DFT results

With r²SCAN, we obtain for the (010) surface of FeIr$_4$Rh$_3$ (space group No. 12) (t$_{film}$ = 4.0 Å) (remark: doubtful) a mean distance to the nearest neighbour of 2.503 Å, a distance between the film's outermost nuclei of 2.507 Å and a shortest distance between two atoms of 2.378 Å.
Calculations on TiIr$_2$RhAl$_4$ (space group No. 166) with r²SCAN (remark: not the ground state) yield a magnetic moment of 0.23 μB per atom.
With DD-r2SCANH, we obtain for a Br$_{Se}$ center in RbAg$_3$Se$_2$ (space group No. 164) (substitution level 1/12) a calculated gap between filled and empty levels of 1.500 eV, a net spin moment of the cell of 1 μB and a largest spin moment on one atom of 0.162 μB.
Calculations on Ti$_3$Ru (space group No. 225) with r2SCAN-L yield a density of states within about 0.2 eV of the Fermi level of 0.841 states/eV per atom, a mean Fermi velocity of 3.698 10⁵ m/s, a spin polarisation near the Fermi level of -1.75 % and a largest spin moment on one atom of 1.174 μB.
With HSE, we obtain for the (11-20) surface of KICl$_2$ (space group No. 194) (t$_{film}$ = 10.0 Å) a calculated band gap of 3.29 eV.
With GGA-PBEsol, we obtain for the (001) surface of KAs (space group No. 19) (t$_{film}$ = 17.3 Å) an ionization energy of 2.04 eV.
Calculations on an Au$_{Hg}$ center (next to 4 Te) in CdHg$_2$STe$_2$ (space group No. 44) (substitution level 1/10) with HSE yield a calculated gap between filled and empty levels of 0.000 eV.
With PET-OMat-S (machine-learned potential), we obtain for a neutral V$_{Ni}$ center (site 1 of 4) in NbPt$_3$Ni$_8$ (space group No. 156) (36-atom host supercell, chemical potentials taken from the elemental phases) a formation energy of 1.12 eV.
Calculations on an Al$_{Sn}$ center in fluorite-type PtSn$_2$ (substitution level 1/16) with r²SCAN yield a lattice constant a of 6.442 Å, a mean distance from the doped site to its 4 nearest neighbours of 2.692 Å and a change in volume per atom of -1.929 %.
Calculations on a neutral C$_{i}$ center in Co$_2$Pt$_2$Ni$_3$ (space group No. 12) (28-site supercell) with r²SCAN yield a largest shift of a host atom of 0.161 Å.
Calculations on the (010) surface of HfTaNiSi$_2$ (space group No. 12) (t$_{film}$ = 5.7 Å) with SOGGA yield a density of states within about 0.2 eV of the Fermi level of 0.834 states/eV per atom.
Calculations on Zr substituting for Nb in Cs5Nb2S4Cl9 (space group Immm) (1 in 4) with PBEsol+DMFT yield a largest lasting moment of a d shell in the paramagnet of 0.750 μB and a largest instantaneous moment of a d shell of 1.664 μB.
With GGA-PBEsol, we obtain for ordered Ca$_4$Mg$_{2.5}$Zn$_{0.5}$ (space group No. 65) a calculated band gap of 0.00 eV.
Measurements on bulk CdO (Fm-3m) find a smallest direct gap of 2.28 eV (100 K, thermoreflectance). Calculations on the (0001) surface of CdO (space group No. 194) (t$_{film}$ = 9.5 Å) with HSE12 yield a calculated smallest direct gap of 2.054 eV.
With HSE, we obtain for a neutral Sr$_{Mg}$ center (next to 8 Mg, 2 Sr and 2 Zn) in SrMg$_4$Zn (space group No. 51) (24-site supercell) a density of states within about 0.4 eV of the Fermi level of 0.421 states/eV per atom.
Calculations on Pb$_4$S$_7$O (space group No. 146) with OFR2 (remark: doubtful: it includes the strain energy of another functional's geometry) yield a formation energy of -0.36 eV per atom.
Calculations on a neutral Cu vacancy in Pd5Au2Cu (space group Pbam) (32-atom cell) with r²SCAN yield a mean outward shift of the defect site's first shell of neighbours of -0.011 Å and a largest shift of a host atom of 0.072 Å.
Calculations on the (001) surface of UAsS (space group No. 129) (t$_{film}$ = 7.9 Å) with rVV10 yield a magnetic moment of 0.85 μB per atom.
With GGA-PBEsol, we obtain for the (10-10) surface of Sc3Pd2Ni (space group P-3m1) (7.9 Å film) a density of states within about 0.2 eV of the Fermi level of 0.870 states/eV per atom.
With PBEsol+DMFT, we obtain for La substituting for Ba in BaCu4O4 (space group P4/nbm) (1 in 4) a largest lasting moment of a d shell in the paramagnet of 0.009 μB and a largest instantaneous moment of a d shell of 0.331 μB.
With HSE, we obtain for a neutral Al$_{Cr}$ center (site 1 of 4) in Zr$_3$Cr$_8$Al (space group No. 156) (36-atom host supercell, chemical potentials taken from the elemental phases) (remark: doubtful: it includes the strain energy of another functional's geometry) a formation energy of -1.87 eV.
With HSE, we obtain for the (110) surface of Zr$_2$Ti$_2$CrN$_5$ (space group No. 107) (t$_{film}$ = 6.6 Å) (remark: not the ground state) a calculated band gap of 0.00 eV.
With r²SCAN, we obtain for a neutral V$_{Zn}$ center (site 2 of 3) in CdZn$_5$O$_6$ (space group No. 21) (24-site supercell) a mean outward shift of the defect site's first shell of neighbours of 0.248 Å and a largest shift of a host atom of 0.274 Å.
Calculations on a Br$_{S}$ center (site 2 of 3) in Ta$_2$PdS$_6$ (space group No. 12) (substitution level 1/18) with PET-OMAD-S (machine-learned potential) (remark: doubtful: it includes the strain energy of another functional's geometry) yield a substitution energy of 0.13 eV.
Calculations on Ga$_2$GeTe (space group No. 122) with PET-MAD-S 1.6 (machine-learned potential) yield an elastic constant C44 of 39.06 GPa, a Poisson's ratio (Hill average) of 0.271, a longitudinal speed of sound in a polycrystal of 4.191 km/s, a transverse speed of sound in a polycrystal of 2.349 km/s and an elastic Debye temperature of 261.4 K.
Calculations on Sc3Ir2In3 (space group P-62m) with BEEF-vdW yield a calculated band gap of 0.00 eV.
With HSE, we obtain for Au$_5$CuBi$_4$ (space group No. 79) a density of states within about 0.2 eV of the Fermi level of 0.386 states/eV per atom.
With TM, we obtain for Y$_2$NbVSe$_8$ (space group No. 82) an electron effective mass of 1.31 electron masses.
With r2SCAN+SOC, we obtain for a neutral V$_{In}$ center (site 1 of 6) in In$_6$P$_2$AsSb$_3$ (space group No. 25) (24-atom host supercell, chemical potentials taken from the elemental phases) (remark: doubtful: it includes the strain energy of another functional's geometry) a formation energy of 4.30 eV.
Calculations on a neutral Al$_{i}$ center in Al$_3$N$_2$As (space group No. 156) (48-site supercell) with r²SCAN yield a largest shift of a host atom of 2.212 Å.
With r²SCAN, we obtain for Sc$_3$SiC (space group No. 221) a lattice constant a of 4.418 Å.
Calculations on the (100) surface of HfRuPdGa (space group No. 119) (t$_{film}$ = 6.3 Å) with GGA-PBEsol yield a density of states within about 0.2 eV of the Fermi level of 0.742 states/eV per atom.